First-principles data

Formula & Symmetry & System & Method & Remark & Result & lab value \\
\hline
Sr4AsBiO & I4mm & - & PET-MAD-S 1.6 (machine-learned potential) & - & bulk modulus B 39 GPa & - \\
A15 V$_{3}$Al & - & +0.75% uniaxial strain along [110] & DFT-HSE06 & - & DOS within ~0.2 eV of E$_{F}$ 0.516 states/eV per atom; spin polarization around the Fermi energy -57.06 %; largest local spin magnetic moment μ$_{spin}$ 1.030 μ_B & - \\
wolframite-type indium orthovanadate & - & - & DFT-HSE06 & - & calculated band gap 3.04 eV & - \\
perovskite KMgF3 & Pm-3m & +1.12% shear strain between [001] and [110] & DFT-r2SCAN & - & strain energy 0.275 meV atom⁻¹; shearing stress (τ) 0.580 GPa & - \\
Pt$_{2}$Rh & I4/mmm & - & PBEsol+DMFT & - & largest persistent d-electron local moment in the paramagnet 0.259 μ_B; largest instantaneous d-electron local moment 1.302 μ_B; quasiparticle mass enhancement 1.140 & - \\
Ca$_{2}$RhPt$_{3}$ & R$\bar{3}$m & - & HISS & - & volume 18.2 A^3/atom & - \\
Ni$_{6}$SiAs & P4/mmm & - & DFT-PBEsol & - & G$_{H}$ 96.49 GPa; Young's modulus (Voigt–Reuss–Hill average) 253.3 GPa; elastic tensor component C$_{11}$ 330.7 GPa; elastic tensor component C$_{12}$ 173.8 GPa; elastic tensor component C$_{13}$ 171.8 GPa; elastic tensor component C$_{33}$ 328.5 GPa & - \\
CdZn7S5Se3 & P3m1 & - & DFT-PBEsol & - & calculated smallest valence-to-conduction band gap at the same k-point 0.797 eV & - \\
LuZrTi$_{2}$P$_{2}$ & I4mm & -1.5% biaxial strain in the (001) plane & DFT-r2SCAN & - & lowest optical-branch frequency at the BZ center (negative for an imaginary mode) 133.3 cm⁻¹ & - \\
CaNi2As2 & P-3m1 & - & DFT-r2SCAN & - & mass per unit volume 5.711 g cm⁻³; mean NN distance 2.417 angstrom; unit cell dimension a 3.931 angstrom; c-axis length 6.677 angstrom; Ca-site bond length averaged over the 6 nearest neighbours 2.966 angstrom & - \\
AgMg2GaO4 & I-42m & - & LAK & doubtful: it includes the strain energy of another functional's geometry & ΔH$_{f}$ -2.20 eV/atom & - \\
PtZnC$_{4}$N$_{4}$ & P4$_{2}$/mcm & - & DFT-r2SCAN & - & lowest optical-branch frequency at the BZ center (negative for an imaginary mode) 37.00 cm⁻¹; average electronic part of the relative permittivity 2.680; long-wavelength index of refraction (isotropic average) 1.637; n$_{e}$ − n$_{o}$ 0.133 & - \\
Pb$_{5}$HgSe$_{3}$Te$_{3}$ & P3m1 & - & TASK & doubtful & electron band mass 0.26 m_0 & - \\
LiMgP & R$\bar{3}$m & - & DFT-PBEsol & - & ΔH$_{f}$ -0.75 eV/atom & - \\
Ga$_{3}$AlP$_{2}$Sb$_{2}$ & Cmm2 & +3% uniaxial strain along [001] & DFT-PBEsol & - & lowest optical-branch frequency at the BZ center (negative for an imaginary mode) 60.41 cm⁻¹ & - \\
SnGe$_{7}$Pb$_{4}$ & P3m1 & - & WC & - & ΔH$_{f}$ 0.27 eV/atom & - \\
PbTa2O6 & C2/m & - & SevenNet-l3i5 (machine-learned potential) & - & Debye temperature Θ$_{D}$ from the average sound velocity 311.6 K & - \\
MgNb$_{2}$Ni$_{3}$ & P4/mmm & +1.6% biaxial strain in the (001) plane, other dimensions held & HSEsol & - & DOS within ~0.2 eV of E$_{F}$ 0.498 states/eV per atom; strain energy 8.132 meV atom⁻¹; half-trace of the in-plane stress tensor (compression negative) 5.789 GPa & - \\
PbMoF$_{6}$ & R$\bar{3}$ & - & DFT-PBEsol & - & volume 18.9 A^3/atom & - \\
Ti$_{2}$FeCoAl$_{8}$ & I4/mmm & - & DFT-PBEsol & - & magnetization M 0.07 μ_B/atom & - \\
Ti2NbAl5 & Pmmm & - & DFT-HSE06 & - & volume 15.9 A^3/atom & - \\
MoSi & Cmcm & - & DFT-r2SCAN & - & unit cell dimension a 3.068 angstrom; unit-cell parameter b 8.894 angstrom; c-axis length 4.114 angstrom; mass per unit volume 7.338 g cm⁻³; mean NN distance 2.453 angstrom & - \\
Ge$_{4}$S$_{5}$Se$_{3}$ & Pm & - & r2SCAN+D3(BJ) & - & mass per unit volume 4.542 g cm⁻³; mean NN distance 2.432 angstrom; unit cell dimension a 6.016 angstrom; unit-cell parameter b 3.483 angstrom; c-axis length 12.00 angstrom; conventional unit cell angle β 90.40 degrees & - \\
MgCdPt$_{2}$In$_{2}$ & P$\bar{4}$m2 & -2% biaxial strain in the (001) plane & DFT-PBEsol & - & DOS within ~0.2 eV of E$_{F}$ 0.406 states/eV per atom; half-trace of the in-plane stress tensor (compression negative) -2.109 GPa & - \\
In4AlAsP4 & R3m & - & PET-MAD-S 1.6+D3(BJ) (machine-learned potential) & - & ΔH$_{f}$ -0.41 eV/atom & - \\
Be$_{2}$Zn$_{3}$CdSe$_{2}$Te$_{4}$ & C2 & +1% uniaxial strain along [100] & DFT-r2SCAN & - & strain energy 0.411 meV atom⁻¹; applied uniaxial stress (σ > 0 for tension) 0.520 GPa & - \\
Hf6CuAg5 & Cmm2 & - & optB88-vdW & doubtful: it includes the strain energy of another functional's geometry & ΔH$_{f}$ -0.13 eV/atom & - \\
FrRb$_{2}$TaO$_{4}$ & I$\bar{4}$2m & +2% biaxial strain in the (001) plane & DFT-r2SCAN & - & unit cell dimension a 6.965 angstrom; c-axis length 8.020 angstrom; mass per unit volume 5.455 g cm⁻³; mean NN distance 2.277 angstrom; minimum distance from Rb to its nearest neighbors 2.797 angstrom; longest Rb bond length in the first coordination shell 2.797 angstrom & - \\
wurtzite ZnO & P63mc & +2.4% biaxial strain in the (10-10) plane & r2SCAN+D4 & - & volume 12.0 A^3/atom & unstrained ZnO (P63mc): volume = 11.90 Å³/atom (293 K, diffraction) \\
Zr$_{2}$Pt$_{2}$AlSb & I$\bar{4}$2d & - & TASK & - & calculated band gap 1.44 eV & - \\
trigonal elemental selenium & - & +0.8% biaxial strain in the (11-20) plane & r2SCAN+rVV10 & - & volume 27.0 A^3/atom & unstrained Se (P3221): volume = 27.10 Å³/atom (diffraction) \\
Sr3S2Te & P-3m1 & - & DFT-r2SCAN & - & electron band mass 0.40 m_0 & - \\